When rhombohedral CdZnSeTe [R3m, #160] is calculated with GGA-PBEsol, the electronic density of states near the Fermi level (within about 0.2 eV) is 0.317 states/eV per atom and the Fermi velocity averaged over the Fermi surface is 5.477 10⁵ m/s. We ran optB88-vdW on trigonal BeZnSeTe [P3m1, #156] and found that its calculated Eg is 1.5 eV. We ran GGA-PBEsol on trigonal CaLa2Zr [P-3m1, #164] and found that its electronic density of states near the Fermi level (within about 0.2 eV) is 1.195 states/eV per atom and its Fermi velocity averaged over the Fermi surface is 2.648 10⁵ m/s. When NiCdInZn [P4mm] is calculated with GGA-PBEsol, the D_calc is 8.906 g/cm³, the mean nearest-neighbor separation is 2.734 Å, the cell parameter a is 3.379 Å, the unit-cell edge length c is 5.737 Å and the average of the 10 shortest interatomic distances from the Ni site is 2.778 Å. When wurtzite HgS is calculated with GGA-PBE, the D_calc is 7.128 g/cm³, the mean nearest-neighbor separation is 2.598 Å, the cell parameter a is 4.249 Å, the unit-cell edge length c is 6.933 Å and the average of the 4 shortest interatomic distances from the Hg site is 2.601 Å. Experimentally, HgS (phase not stated) has a density of 7.73 g/cm³. When RbAsF6 [R-3] is calculated with GW (G0W0 from PBE), the calculated direct gap Eg,dir is 10.25 eV. When Ni6SbSe2 [I4mm] (on the lattice of Ni6SbTe2) is calculated with r2SCAN meta-GGA, the electronic density of states near the Fermi level (within about 0.2 eV) is 0.796 states/eV per atom. We ran GGA-PBE on D022 TiAl3 and found that its volume is 16 Å³/atom. We ran PBE+U on ZnV3O7 [R-3] and found that its cell parameter a is 7.838 Å and its unit-cell edge length c is 14.85 Å. When PdNiGe2 [P21/m] (-1.5% uniaxial strain along [010]) is calculated with GGA-PBE, the calculated Eg is 0.0 eV. When W2MoO9 [Cmmm] (+1.12% shear strain between [001] and [100]) is calculated with PET-MAD-S 1.6 (machine-learned potential), the energy relative to the unstrained structure is 0.359 meV/atom and the tangential stress is 0.686 GPa. When orthorhombic BaSrSnTiO6 [Pmmm, #47] is calculated with SevenNet-0 (machine-learned potential), the incompressibility is 153 GPa. When tetragonal Sr2MnOsO6 [P4/mmm, #123] is calculated with PET-OMat-S (machine-learned potential), the volume is 13 Å³/atom. When BaMg2P2 [P-3m1] is calculated with GW (G0W0 from LDA), the calculated Eg is 1.9 eV. We ran GGA-PBEsol on rhombohedral SiGe [R-3m, #166] (+1% uniaxial strain along [11-20]) (remark: without LO-TO splitting) and found that its highest-frequency Γ mode without LO–TO splitting is 478 cm-1. Experimentally, Si0.5Ge0.5 (diamond-type random alloy, Fd-3m) has a highest zone-centre phonon of 490 cm⁻¹ (film, 300 K, Raman scattering). When rhombohedral Cs2O [R-3m, #166] (-2% biaxial strain in the (0001) plane) is calculated with DFT-LDA, the energy relative to the unstrained structure is 2.968 meV/atom and the average in-plane normal stress (+ tensile, − compressive) is -0.835 GPa. When rhombohedral Hf3Ta2Nb2N7 [R3m, #160] is calculated with DFT-LDA (remark: doubtful: it includes the strain energy of another functional's geometry), the formation energy from the elements is -1.9 eV per atom. We ran PBE+U on orthorhombic CdMnZnS3 [Imm2, #44] (-0.75% biaxial strain in the (001) plane) and found that its magnetization M is 0.0 μB/atom. When monoclinic HfTiGe2Si2 [C2, #5] (+1.6% uniaxial strain along [001]) is calculated with SCAN, the electronic density of states near the Fermi level (within about 0.2 eV) is 0.335 states/eV per atom. When orthorhombic InGa2Al2P5 [Imm2, #44] (-1.2% biaxial strain in the (010) plane) is calculated with DFT-LDA, the volume is 20 Å³/atom. When MnO2 [P42nm] is calculated with PBE+U, the magnetization M is 0.0 μB/atom. We ran HSE06@PBE on alpha-GaN (+1.2% biaxial strain in the (0001) plane) and found that its calculated direct gap Eg,dir is 2.766 eV. In experiments on unstrained GaN (wurtzite, P63mc), the band gap is 3.42 eV. When SrCr2O5 [C2/m] is calculated with PBE+U, the magnetization M is 0.5 μB/atom. When cubic HGaO2 [P213, #198] is calculated with GGA-PBEsol, the calculated direct gap Eg,dir is 2.884 eV. Experiment gives HGaO2 (α, orthorhombic, Pnma) an optical gap of 5.27 eV (direct allowed, sol-gel film on quartz annealed at 300 C, UV-VIS absorption).